DFT results

Measurements on YAs (Fm-3m) find a volume of 24.21 Å³/atom (diffraction). We ran GGA-PBE on rock-salt YAs [Fm-3m] and found that its mean atomic volume is 25 Å³ per atom.